Q: What does hybrid DFT (HSE06) give for a film, in (100) orientation, of InMgPt₂ (t_film ≈ 8 Å, surface ∥ parent {110}_tet, Al replacing the outermost In)?
A: The work function is 4.25 eV.

Q: What does hybrid DFT (HSE06) give for a free-standing 2D crystal of S₅TeZr₃?
A: The IP is 6.50 eV.

Task: estimate the DFT (r2SCAN) result for the (101) face of CaCo₄LaP₄ (space group No. 123) (10.6 Å slab).
Answer: γ_surf 1.38 J/m^2

Task: estimate the hybrid DFT (HSE06) result for the (110) surface of TaW4Ir5 (space group P4/mmm) (3.9 Å film).
Answer: calculated band gap 0.00 eV

Task: estimate the DFT (PBEsol) result for Ni₂Pd₂Zn₃ (space group No. 166).
Answer: formation energy -0.32 eV atom⁻¹

Q: What does DFT (r2SCAN) give for ordered Ru₅Si₀.₅Ge₀.₅ (space group No. 12)?
A: The calculated band gap is 0.00 eV.

Q: What does SevenNet-0 (machine-learned potential) give for the (110) face of Mn₂NbV (space group No. 123) (6.2 Å slab)?
A: The γ_surf is 2.64 J/m^2.

Task: estimate the hybrid DFT (HSE06) result for a film, in (101) orientation, of BMg₂Pd₂Pt₄ (~9 Å slab cut parallel to the {111} planes of the cubic parent structure) (remark: doubtful).
Answer: DOS near E_F (about ±0.2 eV) 0.348 states/eV per atom

As measured, ClO2PbSb (Cmcm) has a volume of 18.69 Å³/atom (diffraction).
Q: What does DFT (PBEsol) give for nadorite (ClO₂PbSb)?
A: The cell volume per atom is 18.4 Å³/atom.

Q: What does EAM (force field) give for the (11-20) surface of Ni2CuAl2 (space group R3m) (5.3 Å film)?
A: The γ_surf is 1.49 J/m^2.

Q: What does hybrid DFT (HSE06) give for the (010) face of HKO (space group No. 14) (5.9 Å slab)?
A: The γ_surf is 0.33 J/m^2.

Task: estimate the DFT (PBEsol) result for the (110) face of AlCrMn₂ (space group No. 123) (8.0 Å slab) (remark: doubtful).
Answer: magnetization M 0.48 μ_B/atom

Q: What does r2SCAN+rVV10 give for BrClGe₂O₂Zn (space group No. 2) (remark: doubtful: two programs disagree under rev-vdW-DF2)?
A: The hole eff. mass (directional harmonic avg.) is 1.238 m_e.

Task: estimate the hybrid DFT (HSE06) result for the (112̄0) face of AuCo₂Cu₃Sn₆ (space group No. 149) (10.6 Å slab).
Answer: DOS near E_F (about ±0.2 eV) 0.457 states/eV per atom

Q: What does DFT (PBEsol) give for a neutral oxygen vacancy in BaO₆PdSb (space group No. 149) (27-atom simulation cell)?
A: The DOS near E_F (about ±0.4 eV) is 0.548 states/eV per atom.

Task: estimate the r2SCAN+rVV10 result for a neutral sulfur vacancy (site 3 of 3) in NbS₃Se₅W₃ (space group No. 6) (24-atom simulation cell, with respect to the elemental phases).
Answer: defect formation enthalpy ΔH_f 3.87 eV

Q: What does r2SCAN0 give for Sb substituting for Si in Bi2SiO5 (space group Cmc21) (1 in 4)?
A: The calculated highest occupied to lowest unoccupied eigenvalue gap is 2.356 eV, the net μ_spin per cell is 1 Bohr magnetons and the largest on-site spin moment is 0.200 Bohr magnetons.

Q: What does r2SCAN+D3(BJ)+SOC give for the (010) face of Ag₅IrSc₆ (space group No. 65) (14.3 Å slab) (remark: doubtful: it includes the strain energy of another functional's geometry)?
A: The γ_surf is 1.50 J/m^2.

Task: estimate the hybrid DFT (HSE06) result for a neutral La-on-Ag antisite (6-fold site) in LaAg3Sb2 (space group P-3m1) (36-atom cell) (remark: doubtful: the moment doesn't fit the electron count, so bands are partly filled on this k-mesh).
Answer: calculated highest occupied to lowest unoccupied eigenvalue gap 0.000 eV, net μ_spin per cell 0.501 Bohr magnetons and largest on-site spin moment 0.044 Bohr magnetons

Q: What does DFT (r2SCAN) give for Fe₁₁Si₅ (space group No. 221)?
A: The length of lattice vector a is 5.536 angstrom.

In the lab, undoped F2Mn (phase not stated) shows a band gap of 9.9 eV (polymorph uncertain).
Task: estimate the hybrid DFT (HSE06) result for a neutral hydrogen interstitial defect in alpha-PbO2-type F₂Mn (24-atom simulation cell).
Answer: calculated largest spacing between adjacent energy levels near the Fermi level 3.518 eV, calculated highest occupied to lowest unoccupied eigenvalue gap 3.518 eV, net μ_spin per cell 1 Bohr magnetons and largest on-site spin moment 4.454 Bohr magnetons

In the lab, AlSiP3 (Pnma) shows a volume of 17.61 Å³/atom (diffraction).
Q: What does PET-OMAD-S (machine-learned potential) give for AlSiP3 (space group Pnma)?
A: The cell volume per atom is 17.5 Å³/atom.

Task: estimate the hybrid DFT (HSE06) result for the (11-20) surface of PtNi2Si4 (space group R-3m) (7.3 Å film) (remark: doubtful).
Answer: DOS near E_F (about ±0.2 eV) 0.301 states/eV per atom

Task: estimate the DFT (PBEsol) result for the (010) face of Ag₅Cu₄ (space group No. 42) (5.9 Å slab).
Answer: DOS near E_F (about ±0.2 eV) 0.357 states/eV per atom

Q: What does DFT (r2SCAN) give for the (101) face of Cu₄Ni₂Y (space group No. 139) (7.6 Å slab)?
A: The γ_surf is 1.86 J/m^2.

Q: What does r2SCAN+SOC give for a substitutional silicon impurity at the arsenic site in AsLa₂O₂PPd₂ (space group No. 99) (site fraction 1/4) (remark: doubtful: it includes the strain energy of another functional's geometry)?
A: The substitution energy is 0.17 eV.

Q: What does r2SCAN+SOC give for a substitutional titanium impurity at the hafnium site (site 1 of 2) in C₅Hf₄Nb (space group No. 12) (site fraction 1/12)?
A: The DOS near E_F (about ±0.4 eV) is 0.200 states/eV per atom.

Task: estimate the DFT (PBEsol) result for the (110) face of Ag₂Br₄Pb (space group No. 12) (8.5 Å slab).
Answer: EA 3.48 eV

Task: estimate the DFT (r2SCAN) result for a substitutional chlorine impurity at the sulfur site (next to 1 Hg and 3 Zn) in ordered Hg₀.₅Zn₀.₅S₀.₅Se₀.₅ (space group No. 8) (site fraction 1/9) (remark: doubtful).
Answer: substitution energy 0.48 eV

Task: estimate the hybrid DFT (HSE06) result for the (110) surface of RuZn4 (space group I4/m) (8.8 Å film).
Answer: calculated band gap 0.00 eV

Task: estimate the HSEsol result for a film, in (100) orientation, of Au₂InNi (approximately 8 Å in thickness, {110}-oriented with respect to the parent tetragonal axes).
Answer: calculated band gap 0.00 eV

Q: What does DFT (PBEsol) give for a substitutional zinc impurity at the tin site (site 2 of 2) in AgSb₅Sn₄ (space group No. 139) (site fraction 1/20) (remark: doubtful: the cells may differ in a second way, such as a distortion that only some of them made, so their differences needn't come from the stated change)?
A: The DOS near E_F (about ±0.4 eV) is 0.485 states/eV per atom.